compound	symmetry	case	functional	theoretical smallest direct gap [eV]	experimental value
caesium tetrachloroaluminate	#62	-	TASK	8.705	-
ordered PbSnSe0.5Te1.5	#12	-	LDA	0.254	-
Mg2Cd3S4Te	R3m	(11-20) surface, 4.2 Å film	HSE06	3.281	-
Ba2 Cd1 O6 Te1(110)	#225	8.8 Å film	PBEsol	0.891	bulk Ba2 Cd1 O6 Te1 (I4/m): band gap = 3.3 eV (powder, diffuse reflectance)
plumbic oxide(001)	#62	5.6 Å film	HSE06	1.277	-
Al3B2As5	R3m	-	HSE06	1.198	-
ordered Sn0.5Ge0.5Se0.5Te0.5	#160	-	r²SCAN	0.569	-
lanthanum orthotantalate	#88	-	HSE06	6.502	-